DFT results

Q: What does PBEsol+SOC give for full-Heusler Co2GaMn?
A: The net magnetization is 1.0 μB/atom.
In experiments on it, the saturation moment per atom is 1.012 μB (L21 full Heusler (Cu2MnAl type), magnetometry).

Q: What does hybrid DFT (HSE06) give for tetragonal Cu2MnPt in P4/mmm (pressurized to 7.5 GPa)?
A: The net magnetization is 1.2 μB/atom.

Task: estimate the DFT-PBEsol result for MnAu5 in Pmmn (spins alternating (010) planes).
Answer: net magnetization 0.0 μB/atom

Task: estimate the DFT-PBEsol result for monoclinic Co5Ti in Cm (+1.5% equibiaxial strain in (010)).
Answer: net magnetization 0.9 μB/atom

Task: estimate the optPBE-vdW result for monoclinic Br4Mo in C2/m (+1.6% uniaxial strain parallel to [001]).
Answer: net magnetization 0.2 μB/atom

Task: estimate the vdW-DF-cx result for monoclinic C4H8CuN2O4 in P21/c.
Answer: net magnetization 0.1 μB/atom

Task: estimate the PBEsol+U result for orthorhombic Cu2MnS4Zr in Fmm2.
Answer: net magnetization 0.0 μB/atom

Task: estimate the WC result for LaCoO3 in Imma (at 6 GPa).
Answer: net magnetization 0.2 μB/atom
Measurements on LaCoO3 (phase not stated) find a saturation moment per atom of 0.14 μB (epitaxial film under tensile strain).